calcite-type InBO3 in R-3c, start: r²SCAN by GW (G₀W₀@r2SCAN) -> theoretical energy gap 5.6 eV; vs measured: band gap = 5.4 eV (powder)
RbNi2P4 in I4/mmm, (321) surface, no spin by DFT (PBEsol) -> surface energy γ 0.6 J/m^2